Calculated properties

At the PBE level, cubic ZnTe in F-43m shows an atomic volume of 29.5 Å3/atom. Experiment gives it a volume of 28.22 Å³/atom (diffraction). According to PBE, orthorhombic Mn2CrCP in Cmcm has a maximum local spin moment of 2.000 μ_B. At the PBE level, rhombohedral KO3I shows a CBM effective mass of 0.46 m0. According to r²SCAN, monoclinic TiRuNi2Si8 in P2/m (P = 6 GPa) has a lattice constant a of 6.167 Å, a length of lattice vector b of 3.728 Å, a length of lattice vector c of 7.420 Å, a mass per unit volume of 4.949 g/cm^3, an average nearest-neighbor distance ⟨dNN⟩ of 2.314 Å and a shortest Ru nearest-neighbour distance of 2.452 Å. According to PET-MAD-S 1.6 (machine-learned potential), tetragonal PbGeSi14 in P-42m has an atomic volume of 21.3 Å3/atom. At the LDA level, CoNi2Ge6 in Immm (on the lattice of CoNi2Si6) shows a N(E) within ~0.2 eV of EF of 0.240 states/eV per atom. At the PBE level, monoclinic Co3Pd in C2/m shows a magnetic moment per atom of 1.39 Bohr magnetons per atom. According to HSE06@PBE, Li7NbO6 in R3 (+1% biaxial strain in the (0001) plane) has a theoretical direct band gap of 6.074 eV. At the PBEsol level, monoclinic Fe3CoPdNi in Cm (-1.2% strain applied along the [001] axis) shows an atomic volume of 11.6 Å3/atom. According to PET-OMat-S (machine-learned potential), monoclinic In2GaAl3N6 in Cm has an E_f of -0.74 eV atom⁻¹. According to r²SCAN+D3(BJ), a sheet of SbInSe2Te has a theoretical bandgap energy of 0.00 eV. According to PBE, tetragonal TiCo in P4/nmm has a N(EF) of 0.985 states/eV per atom, an average Fermi velocity of 2.174 10⁵ m/s, a spin polarization near EF of -18.67 % and a maximum local spin moment of 1.070 μ_B. At the MS2 level, monoclinic Ge2In2STe4 in Cm (remark: doubtful: it includes the strain energy of another functional's geometry) shows an E_f of -0.14 eV atom⁻¹. At the rev-vdW-DF2 level, trigonal ReMoSSe3 in P3m1 shows a mass per unit volume of 7.873 g/cm^3, an average nearest-neighbor distance ⟨dNN⟩ of 2.498 Å, a lattice constant a of 3.231 Å, a length of lattice vector c of 12.86 Å and an average nearest-neighbor distance at the 6-coordinate Re site of 2.542 Å. At the r²SCAN+D3(BJ) level, monoclinic NbS2Cl2 in C2/m (-0.8% strain applied along the [100] axis) shows a strain energy of 0.361 meV per atom and a tension-positive uniaxial stress of -0.551 GPa. According to r²SCAN, GeSe in P63/mmc (remark: doubtful: it includes the strain energy of another functional's geometry) has a relative energy vs. the Pnma polymorph of 127.4 meV per atom.